MACE-MPA-0 (machine-learned potential) run on monoclinic iron hafnium silicide Fe2Hf3Si4 (C2/m) finished: lowest optical phonon frequency at Γ (imaginary shown as negative) = 76.88 cm-1
r2SCAN run on LaRhGa (P-62m) finished: calculated energy gap = 0.0 eV
PBEsol+DMFT run on hexagonal manganese nickel gold nitride Mn4NiAuN2(11-20) (P-6m2), film 4.2 angstroms in thickness finished: highest long-lived on-site d-electron moment in the paramagnetic (PM) phase = 3.750 Bohr magnetons, largest instantaneous d-electron local moment = 3.892 Bohr magnetons
LDA run on hexagonal titanium silicide Ti2Si(10-10) (P6_3/mmc), film 15.2 angstroms in thickness finished: vacuum work function = 4.3 eV
r2SCAN run on stannite-type Cu2ZnSiTe4, silver dopant on a copper site (Ag_Cu), on 1 of 8 sublattice sites finished: a-axis lattice constant = 6.005 Å, cell parameter along the c axis = 11.98 Å, average nearest-neighbor distance at the 4-coordinate dopant site = 2.719 Å, volume change per atom = 1.524 %
r2SCAN run on orthorhombic La2CuSbS5 (Ima2), bismuth dopant on an antimony site (Bi_Sb), on 1 of 4 sublattice sites finished: calculated largest gap near E_F = 1.705 eV, calculated highest occupied to lowest unoccupied eigenvalue gap = 1.705 eV; vs lab value: undoped La2CuSbS5 (Ima2): band gap = 2.06 eV
HISS run on Mg3MoN4 (C2/m), (001) surface, 12.1 Å film finished: valence band maximum below the vacuum level = 5.2 eV
HSE06 run on tetragonal Sc-Ru-Fe compound Sc4Ru3Fe(100) (I4/mmm), film 11.2 angstroms in thickness (remark: doubtful) finished: spin polarisation of the electronic states near the Fermi level = 5.12 %
PET-OMAD-S (machine-learned potential) run on TiPdAu (I4mm) (remark: without LO-TO splitting) finished: highest Γ-point phonon frequency = 216 cm-1
r2SCAN run on rhombohedral nickel indium selenide Ni3In2Se2 (R-3m), nitrogen dopant on a selenium site (N_Se), on 1 of 8 sublattice sites finished: substitution energy E_sub = 1.5 eV
PBEsol run on Rh-Pd-Ni compound RhPd4Ni4, (100) film, ~8 Å thick, indexed on the ordered crystal's axes, outermost Ni replaced by Au finished: magnetic moment = 0.4 μB/atom
MACE-MPA-0 (machine-learned potential) run on trigonal Ru-Rh-Co compound Ru3Rh4Co7 (P3m1) finished: E_f = 0.1 eV per atom
HSE06 run on trigonal MgZn5S3Te3 (P3m1), arsenic dopant on a sulfur site (As_S) (site 1 of 3), on 1 of 9 sublattice sites finished: substitution energy E_sub = 2.2 eV
HSE06 run on Rh-Au-In compound RhAuIn4, (101) film, parent-cubic {111} orientation, with a thickness of about 7 Å (remark: doubtful) finished: vacuum work function = 4.1 eV
vdW-DF-cx run on InAg (Pmma) finished: calculated energy gap = 0.0 eV
r2SCAN+D3(BJ) run on MgSnSi2O6 (R3), sheet, 1 layer (remark: doubtful) finished: conduction band minimum below the vacuum level = 0.6 eV